Computed values

## Ag2CuSiTe4 [I-42m], +3% uniaxial strain along [001], other dimensions held
PBEsol results
remark: without LO-TO splitting
highest zone-center phonon frequency: 308 cm-1

## CsYBiH [P3m1, no. 156]
HSE06 results
formation energy: -0.56 eV/atom

## Lu2AgC [R-3m]
MACE-MPA-0 (machine-learned potential) results
formation energy: -0.37 eV/atom

## Rb2CdF4 [I4/mmm, no. 139]
PET-MAD-S 1.6 (machine-learned potential) results
lowest optical phonon at the zone centre (negative if imaginary): 58.16 cm⁻¹

## ordered In0.5Al0.5N [P3m1, no. 156], +0.5% [0001] uniaxial strain
PBEsol results
remark: without LO-TO splitting
highest zone-center phonon frequency: 702 cm-1

## VSeTe [C2/m, no. 12]
rev-vdW-DF2 results
net magnetic moment: 0.18 μB/atom

## ScPdCuGe2 [I-4m2]
r²SCAN results
density of states within about 0.2 eV of the Fermi level: 0.337 states/eV per atom

## Zr2TiAuN [P4/mmm, no. 123]
r²SCAN results
formation energy: -1.12 eV/atom

## CdI2-type silicon(IV) sulfide, +0.5% [11-20] uniaxial strain
optB88-vdW results
volume: 18.6 Å³/atom
expt.: unstrained SiS2 (I-42d): volume 21.34 Å³/atom (diffraction)

## W3TiC4 [Cmm2, no. 35]
PBEsol results
electron-phonon coupling constant λ: 0.582
electrons' mean free path at 300 K: 3.249 nm

## Ca4Ag3AuAs4 [Imm2, no. 44], at the lattice parameters of Ca4Ag3AuP4
r²SCAN results
remark: without LO-TO splitting
highest zone-center phonon frequency: 255 cm-1

## B2NP [P-4m2], +1.6% biaxial strain in the (001) plane
PET-OMat-S (machine-learned potential) results
volume: 9.0 Å³/atom

## ordered Zn0.25Cd0.5Hg0.25S0.75Se0.25 [Pm, no. 6]
vdW-DF3-opt2 results
energy of mixing from Cd3HgS3Se and Zn3HgS3Se in the Pm structure: 9.195 meV/atom

## Pd5Ni [P4/mmm, no. 123]
SevenNet-0 (machine-learned potential) results
shear modulus (Hill average): 50.37 GPa
Young's modulus (Hill average): 137.3 GPa
elastic constant C11: 258.8 GPa
elastic constant C12: 87.57 GPa
elastic constant C13: 155.8 GPa
elastic constant C33: 191.7 GPa

## CuGaC4P2N2 [Cmm2, no. 35]
r²SCAN results
volume: 23.8 Å³/atom

## germanium oxide [P21/c, no. 14], at the lattice parameters of TiO2
r²SCAN results
calculated smallest direct gap: 1.782 eV
expt.: unstrained GeO2 (rutile, P42/mnm): band gap 4.6 eV (single crystal, spectroscopic ellipsometry)